First-principles data

DD-RSH-CAM run on wurtzite CdTe in P6₃mc finished: calculated bandgap energy = 1.78 eV; vs measured: CdTe (P63mc): band gap = 1.47 eV (film, UV-Vis absorption)
DFT (r2SCAN) run on Ru₄CN₂O in P2/m finished: average volume per atom = 10.1 Å³ per atom
MACE-MPA-0 (machine-learned potential) run on In₈TaHf₃ in I4/mmm finished: enthalpy of formation = -0.02 eV atom⁻¹
hybrid DFT (HSE06) run on SnTi₂ in P6̄2m finished: average volume per atom = 18.4 Å³ per atom; vs measured: SnTi2 (P63/mmc): volume = 17.81 Å³/atom (diffraction)
r²SCAN+rVV10 run on SnAs2S2Te2 in R3m finished: enthalpy of formation = -0.10 eV atom⁻¹
DFT (PBEsol) run on SnBa₂S₄ in Ama2 finished: S-wave velocity of the polycrystalline material = 1.887 km s⁻¹, Debye characteristic temperature from elastic data = 203.5 K
DFT (r2SCAN) run on CuAuZnGeTe4 in I-4 finished: density of states N(E) averaged over approximately EF ± 0.2 eV = 0.062 states/eV per atom
MACE-MPA-0 (machine-learned potential) run on Ga₂TiMg in P4/mmm finished: bulk modulus B = 87 GPa
hybrid DFT (HSE06) run on ZrW3S7Se in P3m1 finished: calculated bandgap energy = 0.00 eV
r²SCAN+D3(BJ)-ATM run on TaSrF₇ in P2₁/m finished: enthalpy of formation = -3.84 eV atom⁻¹
DFT (r2SCAN) run on CuTa in P4/nmm finished: density of states N(E) averaged over approximately EF ± 0.2 eV = 0.878 states/eV per atom, mean Fermi velocity ⟨vF⟩ = 3.283 10⁵ m/s
DFT (r2SCAN) run on Ag₃CdPt₆ in Pm finished: calculated bandgap energy = 0.00 eV
DFT (r2SCAN) run on Al₂Sc₃N₅ in Immm finished: hole conductivity effective mass (directional harmonic mean) = 0.421 m_0, isotropic shear modulus μ (Hill approximation) = 164.1 GPa, Hill Young's modulus EH = 398.0 GPa, Voigt-Reuss-Hill Poisson ratio ν_VRH = 0.212, polycrystalline P-wave velocity = 10.34 km s⁻¹
r²SCAN+rVV10 run on Ge₂SSe₃ in P1̄ finished: average volume per atom = 22.7 Å³ per atom
hybrid DFT (HSE06) run on Y₂O₂ClI in P4mm finished: calculated lowest direct bandgap = 4.823 eV
SG4 run on Al5As2Bi3 in R3m finished: enthalpy of formation = 0.03 eV atom⁻¹
DFT (PBEsol) run on ZnCaAsF in P4/nmm finished: softest optical mode frequency at q = 0 (negative if unstable) = 81.12 cm⁻¹
PET-MAD-S 1.6 (machine-learned potential) run on wurtzite GaAs, +2.25% shear strain between [0001] and [11-20] finished: E(ε) − E(0) = 1.181 meV atom⁻¹, shear stress τ = 0.743 GPa
hybrid DFT (HSE06) run on Lu2Mn3NiGe4 in C222 finished: density of states N(E) averaged over approximately EF ± 0.2 eV = 0.311 states/eV per atom, DOS spin polarization near EF = -39.24 %, max. atomic spin moment ms = 4.131 μ_B
r²SCAN+SOC run on AlWMo in I4mm finished: density of states N(E) averaged over approximately EF ± 0.2 eV = 0.742 states/eV per atom, mean Fermi velocity ⟨vF⟩ = 3.605 10⁵ m/s
hybrid DFT (HSE06) run on RbHS in P2₁/m finished: calculated bandgap energy = 4.24 eV
hybrid DFT (HSE06) run on SrCaRu2SiGe in P4mm finished: density of states N(E) averaged over approximately EF ± 0.4 eV = 0.242 states/eV per atom, ω_max(Γ) of the simulation cell = 384.4 cm⁻¹, enthalpy of mixing ΔH_mix from the P4mm end members SrCaRu₂Ge₂ and SrCaRu₂Si₂ = -5.234 meV atom⁻¹
DFT-LDA run on Sn3AsO4F3 in R3 finished: average volume per atom = 15.7 Å³ per atom
DFT (PBEsol) run on SnInCu₂Pd₂ in I4mm, +1.6% biaxial strain in the (110) plane finished: density of states N(E) averaged over approximately EF ± 0.2 eV = 0.373 states/eV per atom, E(ε) − E(0) = 5.570 meV atom⁻¹, mean in-plane stress σ∥ (positive = tensile) = 3.230 GPa